First-principles data

Mg4STe3 (space group Cm) (-1% biaxial strain in the (001) plane) was studied in LDA, where its volume equals 29.7 Å³ per atom. Within r²SCAN+rVV10, Y2AlInO6 (space group Cm) (-2% biaxial strain in the (100) plane) is found to have a volume of 12.4 Å³ per atom. LaNi2Si2 (space group I4/mmm) was studied in TM, where its volume equals 15.9 Å³ per atom. YZrCu2Al2 (space group P-6m2) was studied in LDA, where its volume equals 17.4 Å³ per atom. Within HSE06, Y2OH4 (space group R-3m) is found to have a volume of 9.6 Å³ per atom. Within TM, Cd4Hg2STe5 (space group P3m1) is found to have a volume of 32.9 Å³ per atom. Within r²SCAN+D3(BJ), Cu2SnSiP4 (space group I-4) is found to have a volume of 19.0 Å³ per atom. Within LDA, Ba2ScO4 (space group I4/mmm) is found to have a volume of 15.6 Å³ per atom. Ba2SrLu4O9 (space group R3) was studied in GGA-PBEsol, where its volume equals 15.5 Å³ per atom. Within EAM (force field), hcp Ru (space group P63/mmc) (+1.5% uniaxial strain along [11-20]) is found to have a volume of 13.9 Å³ per atom. In the lab, unstrained Ru (P63/mmc) shows a volume of 13.57 Å³/atom (diffraction). Ba2Ag5LaSe5S (space group Cm) (-0.5% biaxial strain in the (010) plane) was studied in PET-OMat-S (machine-learned potential), where its volume equals 26.5 Å³ per atom. Within r²SCAN, Ba2Bi3 (space group Immm) (+1% biaxial strain in the (001) plane) is found to have a volume of 40.0 Å³ per atom. Experimentally, unstrained Ba2Bi3 (Immm) has a volume of 38.43 Å³/atom (293 K, diffraction). Within HSE06, Ca2Co3Pt (space group R-3m) is found to have a volume of 18.3 Å³ per atom. Within r²SCAN, HfNbC2 (space group R-3m) (+1% biaxial strain in the (11-20) plane) is found to have a volume of 12.0 Å³ per atom. Within vdW-DF-cx, Mg4HgSeTe4 (space group Imm2) is found to have a volume of 32.6 Å³ per atom. GaB2P3 (space group P3m1) was studied in TM, where its volume equals 14.1 Å³ per atom.